First-principles data

Task: estimate the PET-OMat-S (machine-learned potential) result for HfSiGe2 in P-4m2.
Answer: V/N 25 Å³ per atom

Q: What does PBE give for Pt2Ir in Immm?
A: The V/N is 15 Å³ per atom.

Task: estimate the PBEsol result for Ni3Pt2RuSi3 in Amm2.
Answer: V/N 12 Å³ per atom

Q: What does PBEsol give for Heusler MnCo2Ga in Fm-3m?
A: The V/N is 11 Å³ per atom.

Task: estimate the r2SCAN+rVV10+SOC result for tungsten ditelluride (WTe2) in Pmn2_1.
Answer: V/N 26 Å³ per atom

Task: estimate the PBE+D3(BJ) result for Na2Rb2OBr2 in I4/mmm.
Answer: V/N 31 Å³ per atom

Q: What does r2SCAN give for TiGeO4 in F-43m?
A: The V/N is 23 Å³ per atom.

Task: estimate the PBEsol result for face-centered cubic platinum.
Answer: V/N 15 Å³ per atom
Experiment gives Pt (Fm-3m) a volume of 15.08 Å³/atom (diffraction).